ordered In<sub>0.25</sub>Ga<sub>0.75</sub>As<sub>0.5</sub>Sb<sub>0.5</sub> (P3m1, no. 156) | AM05 | V/N: 27.6 Å^3/atom
α-Li<sub>3</sub>N | GW (G0W0 from PBE) | theoretical E<sub>gap</sub>: 1.79 eV; vs observed: band gap = 2.2 eV (300 K)
MoN2 (P63/mmc) | HSE06@PBE | theoretical lowest direct band-gap energy E<sub>dir</sub>: 1.828 eV
InGa<sub>5</sub>N<sub>6</sub> (P3m1, no. 156), +1.5% biaxial strain in the (0001) plane | r2SCAN | m<sub>e</sub>*: 0.15 m₀
LaZrTaO<sub>6</sub> (P312, no. 149), on the lattice of LaTiTaO6 | PBE | theoretical lowest direct band-gap energy E<sub>dir</sub>: 4.256 eV
LiPbAs (P4<sub>2</sub>/mmc, no. 131) | PET-MAD-S 1.6 (machine-learned potential) (remark: without LO-TO splitting) | ω<sub>max</sub>(Γ): 545 cm-1
InCuO (Cmme, no. 67) | PBEsol | V/N: 17.0 Å^3/atom
Mg<sub>3</sub>SeTe<sub>2</sub> (Imm2, no. 44) | SevenNet-0 (machine-learned potential) | incompressibility: 38 GPa
open-framework Si (Si24) (Cmcm) | HSE06 | theoretical lowest direct band-gap energy E<sub>dir</sub>: 1.172 eV; vs observed: smallest direct gap = 1.39 eV (powder, optical absorption edge)
Na3LiBr4 (P-43m) | PBE | lowest zone-center optical phonon frequency (negative if imaginary): 44.38 cm-1 | ⟨ε<sub>∞</sub>⟩: 2.393 | long-wavelength index of refraction (isotropic average): 1.547 | optical anisotropy Δn (n<sub>e</sub> − n<sub>o</sub>): 0.000
ordered Ge<sub>0.5</sub>Si<sub>0.5</sub>O<sub>2</sub> (C2, no. 5) | PBE | m<sub>e</sub>*: 0.60 m₀
Li<sub>6</sub>AsO<sub>5</sub>Cl (F-43m, no. 216), +1.5% biaxial strain in the (001) plane | rSCAN | V/N: 11.7 Å^3/atom
L12 Ni<sub>3</sub>Fe (Pm-3m, no. 221), -3% biaxial strain in the (001) plane | LDA | DOS at E<sub>F</sub>: 0.783 states/eV per atom | Fermi velocity averaged over the Fermi surface: 3.026 10⁵ m/s | spin polarization around the Fermi energy: -60.21 % | maximum atom-resolved spin moment: 2.781 Bohr magnetons; vs observed: unstrained Fe0.25Ni0.75 (Pm-3m): ordered moment = 3.1 μB (single crystal, for Fe, 300 K, atomically ordered, neutron scattering)
PbSrZr<sub>2</sub>O<sub>6</sub> (P4mm, no. 99) | HSE06 | theoretical E<sub>gap</sub>: 4.33 eV
ScInSn (F-43m, no. 216) | PBEsol (remark: without LO-TO splitting) | ω<sub>max</sub>(Γ): 165 cm-1
HfMoCN (P3m1), +2.25% shear strain between [11-20] and [0001] | optB88-vdW | density of states within about 0.2 eV of the Fermi energy: 0.370 states/eV per atom | Fermi velocity averaged over the Fermi surface: 3.813 10⁵ m/s
Ga4PAsSb2 (Pm), +2.4% uniaxial strain along [100] | PBE | distance from P to its farthest first-shell neighbor: 2.479 Å | average transverse strain: -0.681 %
CdSnO<sub>2</sub> (I4mm, no. 107) | PBEsol | G<sub>Hill</sub>: 21.37 GPa | E<sub>VRH</sub>: 59.16 GPa | elastic stiffness coefficient c<sub>11</sub>: 98.61 GPa | elastic stiffness coefficient c<sub>12</sub>: 93.70 GPa | elastic stiffness coefficient c<sub>13</sub>: 54.31 GPa
In<sub>2</sub>AlAs<sub>3</sub> (I-4m2, no. 119) | PBE (remark: without LO-TO splitting) | ω<sub>max</sub>(Γ): 333 cm-1
Zr<sub>3</sub>S<sub>4</sub>Se<sub>2</sub> (P3m1, no. 156) | rev-vdW-DF2 | ΔH<sub>f</sub>: -1.60 eV per atom
Al5BN3Sb3 (Cm), at 3 GPa | r2SCAN | density of states within about 0.4 eV of the Fermi energy: 0.188 states/eV per atom
rhombohedral NdAlO<sub>3</sub> | PBE | cell parameter a: 5.359 Å | unit-cell parameter c: 13.01 Å | density ρ: 6.753 g cm⁻³ | nearest-neighbor distance averaged over all atoms: 2.007 Å; vs observed: a = 5.322, c = 12.916 Å, density = 6.89 g/cm³ (perovskite, from unit-cell volume)
CoO (P4<sub>2</sub>/mmc, no. 131) | PBEsol | density of states within about 0.2 eV of the Fermi energy: 1.106 states/eV per atom | Fermi velocity averaged over the Fermi surface: 1.603 10⁵ m/s | spin polarization around the Fermi energy: -68.01 % | maximum atom-resolved spin moment: 0.409 Bohr magnetons; vs observed: CoO (Fm-3m): ordered moment = 3.8 μB (for Co, bulk)
alpha-GeTe (R3m) | PBEsol (remark: without LO-TO splitting) | ω<sub>max</sub>(Γ): 122 cm-1; vs observed: highest zone-centre phonon = 122 cm⁻¹ (rhombohedral, A1 mode, Raman)
ordered ScGa<sub>0.5</sub>Al<sub>0.5</sub>O<sub>3</sub> (Cm, no. 8), +1.5% uniaxial strain along [100], other dimensions held | PBEsol | m<sub>e</sub>*: 0.56 m₀
Ga2SbAs (P-4m2), +2.25% shear strain between [100] and [001] | LDA | strain energy per atom: 1.811 meV per atom | τ: 1.036 GPa
Ni7Si4 (P-6m2) | r2SCAN (remark: doubtful: it includes the strain energy of another functional's geometry) | ΔH<sub>f</sub>: -0.43 eV per atom
GeSi<sub>2</sub>N<sub>4</sub> (Imma, no. 74), +2.25% shear strain between [010] and [001] | HSE06@PBE | theoretical E<sub>gap</sub>: 3.11 eV
KLaRu2O6 (P4/mmm) | r2SCAN (remark: doubtful) | maximum atom-resolved spin moment: 1.385 Bohr magnetons
CdSnSe<sub>2</sub> (P4mm, no. 99) | rev-vdW-DF2 | V/N: 27.2 Å^3/atom
MgAl<sub>2</sub>O<sub>4</sub> spinel (Fd-3m, no. 227) | PBEsol | lowest zone-center optical phonon frequency (negative if imaginary): 254.4 cm-1
LaLuO3 (Pnma), -0.8% biaxial strain in the (010) plane | MACE-MPA-0 (machine-learned potential) | strain energy per atom: 1.561 meV per atom | average in-plane stress (tensile positive): -2.155 GPa